HSE06 predicts that F8 Na2 Tl1 Y1 (space group #47) has a theoretical Eg (direct) of 5.10 eV, a theoretical SOC-corrected band gap of 5.00 eV and a theoretical direct band gap with SOC of 5.08 eV.
HSE06 gives MgCN2 (space group P63/mmc) a theoretical Eg (direct) of 5.39 eV and a theoretical SOC-corrected band gap of 4.96 eV.
r2SCAN+rVV10 predicts that Ba3 S7 Zr2 (space group #65) has a theoretical Eg (direct) of 0.80 eV. When Ba3 S7 Zr2 (P42/mnm) is measured, the band gap is 1.28 eV (single crystal, 295 K, photoluminescence peak).
HSE06 gives RbAuNpSe3 (space group Cmcm) a theoretical Eg (direct) of 1.57 eV.
r2SCAN+U+rVV10 gives Cs3 I9 Mo2 (space group #194) a theoretical Eg (direct) of 2.25 eV and a theoretical SOC-corrected band gap of 1.97 eV.
HSE06 gives Ag3 Cs1 Se5 Tb2 (space group #63) (remark: 4f levels left out) a theoretical Eg (direct) of 2.06 eV.
GW (G0W0 from r2SCAN) gives AgCd2AlTe4 (space group I-42m) a theoretical Eg (direct) of 2.01 eV, a quasiparticle residue at the top of the valence band of 0.78, a quasiparticle renormalization factor Z at the CBM of 0.80, a theoretical SOC-corrected band gap of 1.81 eV and a theoretical direct band gap with SOC of 1.81 eV.
HSE06 predicts that Au1 Ga1 O2 (space group #194) has a theoretical Eg (direct) of 2.69 eV, a theoretical SOC-corrected band gap of 0.98 eV and a theoretical direct band gap with SOC of 2.40 eV.
HSE06 predicts that Li2 O3 Te1 (space group #15) has a theoretical Eg (direct) of 4.92 eV, a theoretical SOC-corrected band gap of 4.75 eV and a theoretical direct band gap with SOC of 4.92 eV.
HSE06 predicts that Lu1 Mn1 O1 P1 (space group #26) has a theoretical Eg (direct) of 0.43 eV.
HSE06 gives C9H14Br5Cu2N (space group #2) a theoretical Eg (direct) of 1.99 eV.
HSE06 predicts that As1 Ni1 O6 Sb1 (space group #163) has a theoretical Eg (direct) of 4.36 eV and a theoretical SOC-corrected band gap of 3.99 eV.
HSE06 gives Ce2 O5 S2 Ti2 (space group #139) a theoretical Eg (direct) of 0.81 eV.
HSE06 gives KNa2CrO4 (space group I222) a theoretical Eg (direct) of 2.51 eV.
HSE06 predicts that MnTa2O6 (space group Pbcn) has a theoretical Eg (direct) of 3.26 eV and a theoretical SOC-corrected band gap of 3.12 eV.
HSE06 gives Ba3Sc2O5Te (space group P4/mmm) a theoretical Eg (direct) of 2.73 eV, a theoretical SOC-corrected band gap of 2.43 eV and a theoretical direct band gap with SOC of 2.43 eV.
HSE06 gives Dy4 N2 Te3 (space group #14) (remark: 4f levels left out) a theoretical Eg (direct) of 2.34 eV, a theoretical SOC-corrected band gap of 2.10 eV and a theoretical direct band gap with SOC of 2.25 eV.
HSE06 gives La1 Mo2 O8 Sr1 (space group #82) a theoretical Eg (direct) of 1.57 eV.
HSE06 predicts that Cu1 Nd2 O14 S2 Te2 (space group #2) (remark: 4f levels left out) has a theoretical Eg (direct) of 4.39 eV and a theoretical SOC-corrected band gap of 4.35 eV.
HSE06 gives In1 P2 Rb3 (space group #2) a theoretical Eg (direct) of 1.15 eV and a theoretical SOC-corrected band gap of 1.15 eV.
HSE06 gives K2Mg(SO4)2·2H2O (space group #2) a theoretical Eg (direct) of 7.39 eV and a theoretical SOC-corrected band gap of 7.35 eV.
HSE06 gives CsNaMnCl6 (space group P312) a theoretical Eg (direct) of 2.47 eV.
HSE06 gives C20H28N8Na2NiO6 (space group #2) a theoretical Eg (direct) of 4.33 eV.
HSE06 gives NiSeO2 (space group P1) a theoretical Eg (direct) of 2.54 eV.